Simulation summary

Q: What does DFT-PBEsol give for Ti4Al2CN (space group #164)?
A: The a is 3.005 Å, the unit-cell edge length c is 13.56 Å, the crystallographic density Dx is 4.251 g/cm3 and the average nearest-neighbour interatomic distance is 2.264 Å.
Experimentally, Ti2AlC0.5N0.5 (alloy, 211 MAX phase, P63/mmc) has a density of 4.2 g/cm³.

Q: What does DFT-PBE give for α-quartz silica (biaxially strained by -3% in the (0001) plane)?
A: The minimum optical phonon frequency ω_min at the Γ point (imaginary modes negative) is 129.4 1/cm.

Q: What does DFT (LDA) give for delta-LiV2O5?
A: The volume is 11.8 Å³ per atom.
In experiments on it, the volume is 12.53 Å³/atom (diffraction).

Task: estimate the DFT-PBE result for Ta5NbN6 (space group #44).
Answer: volume 11.5 Å³ per atom

Q: What does DFT-PBE give for a 2D sheet of HfSSe?
A: The CBM depth below vacuum is 4.96 eV.

Q: What does PET-OMat-S (machine-learned potential) give for MnFe2Co (space group #65) (biaxially strained by +4.5% in the (100) plane)?
A: The volume is 11.8 Å³ per atom.

Task: estimate the HSE06@PBE result for Cs2SnI6 (space group Fm-3m) (+2% uniaxial strain along [111]).
Answer: computed smallest direct gap 0.992 eV

Task: estimate the MACE-MPA-0 (machine-learned potential) result for Mn2GaAl2Ge (space group #99).
Answer: heat of formation -0.20 eV/atom

Q: What does rev-vdW-DF2 give for VPtTe4 (space group #10)?
A: The N(E) within ~0.2 eV of EF is 0.584 states/eV per atom, the spin polarisation in the vicinity of the Fermi level is 46.33 % and the maximum site-projected spin moment is 1.541 μB.

Q: What does PET-OMat-S (machine-learned potential) give for Pb3C2Ge (space group #6)?
A: The minimum optical phonon frequency ω_min at the Γ point (imaginary modes negative) is 30.98 1/cm.

Task: estimate the rev-vdW-DF2 result for MgSnF4 (space group Pmn21).
Answer: heat of formation -2.89 eV/atom

Task: estimate the DFT-PBE result for WNbO4 (space group #47).
Answer: crystallographic density Dx 8.100 g/cm3, average nearest-neighbour interatomic distance 2.008 Å, a 2.802 Å, b lattice parameter 7.051 Å, unit-cell edge length c 7.071 Å and avg. NN distance at the Nb site (6 neighbors) 2.060 Å

Task: estimate the PET-OMAD-S (machine-learned potential) result for Hf2N2O (space group #9).
Answer: volume 12.3 Å³ per atom

Q: What does DFT-PBEsol give for In4NPAs2 (space group #8) (biaxially strained by +0.8% in the (001) plane)?
A: The a is 15.12 Å, the b lattice parameter is 4.101 Å, the unit-cell edge length c is 7.014 Å, the crystallographic density Dx is 5.652 g/cm3, the average nearest-neighbour interatomic distance is 2.389 Å and the distance from arsenic to the closest atom in its first coordination shell is 2.563 Å.

Task: estimate the PBE+D3 result for Cs2SnZnBr6 (space group #87).
Answer: me* 0.24 m_0

Q: What does DFT-PBE give for FeB-type titanium monosilicide (space group #62) (biaxially strained by +1.5% in the (001) plane)?
A: The N(E) within ~0.2 eV of EF is 0.317 states/eV per atom, the E_strain is 5.449 meV/atom and the average in-plane normal stress (+ tensile, − compressive) is 4.420 GPa.